Within DFT (PBEsol), AlHf₂C in C2/m is found to have a cell volume per atom of 16.3 A^3/atom.

Within mBEEF, Cs2RbBr3 in P-3m1 is found to have a cell volume per atom of 47.5 A^3/atom.

B8 beryllium sulfide was studied in r2SCAN+rVV10, where its cell volume per atom equals 12.3 A^3/atom.

Within PET-OMat-S (machine-learned potential), TlNa₂PSe₄ in I4̄2m (2 GPa) is found to have a cell volume per atom of 27.1 A^3/atom.

Sc6Sb2PS3 in C2/m was studied in r2SCAN meta-GGA, where its cell volume per atom equals 20.4 A^3/atom.

Within DFT (PBEsol), SnCaNa₂STe₃ in Cm ((100) biaxial strain, ε = +2%) is found to have a cell volume per atom of 36.9 A^3/atom.

ordered Si₀.₅Ge₀.₅ in Pmna was studied in AM05, where its cell volume per atom equals 21.5 A^3/atom.

Within MS-PBEl, Mn2CoSn in F-43m is found to have a cell volume per atom of 14.7 A^3/atom.

Within r2SCAN meta-GGA, Sn₄AuCuPd₄ in C2/m is found to have a cell volume per atom of 19.1 A^3/atom.

Ga₂BP₃ in I4̄m2 was studied in DFT-LDA, where its cell volume per atom equals 16.9 A^3/atom.

ordered In₀.₅Ga₁.₅PBi in P4̄m2 was studied in DFT-LDA, where its cell volume per atom equals 26.1 A^3/atom.

Ag₂BaSi₂ in I4/mmm ((110) biaxial strain, ε = +2%) was studied in HSE06 hybrid DFT, where its cell volume per atom equals 22.4 A^3/atom.

MgMn₄Nb in F4̄3m was studied in MACE-MPA-0 (machine-learned potential), where its cell volume per atom equals 13.3 A^3/atom.

NaLiAu2F8 in C2/m was studied in WC, where its cell volume per atom equals 13.9 A^3/atom.

AlAg₅ in P4/mmm was studied in vdW-DF-C09, where its cell volume per atom equals 16.6 A^3/atom.

Within DFT (PBEsol), anatase hafnium oxide is found to have a cell volume per atom of 13.8 A^3/atom. As measured, HfO2 (P21/c) has a volume of 11.53 Å³/atom (diffraction).